Computed values

[PBE] Sn₄Cu₂AuCo (space group P3m1), -1% uniaxial strain along [11-20]: a = 4.135 angstrom, c lattice constant = 10.66 angstrom, D_calc = 9.092 g/cm^3, ⟨dNN⟩ = 2.629 angstrom, minimum distance from Co to its nearest neighbors = 2.530 angstrom, maximum first-shell Co–neighbour separation r_max = 2.709 angstrom
[PBEsol] NbNaSe₂ (space group P6₃/mmc), +1.2% biaxial strain in the (0001) plane: a = 3.559 angstrom, c lattice constant = 14.77 angstrom, D_calc = 5.616 g/cm^3, ⟨dNN⟩ = 2.692 angstrom, minimum distance from Nb to its nearest neighbors = 2.617 angstrom, maximum first-shell Nb–neighbour separation r_max = 2.617 angstrom; vs expt.: unstrained NbNaSe2 (P63/mmc): a = 3.476, c = 15.366 Å (diffraction)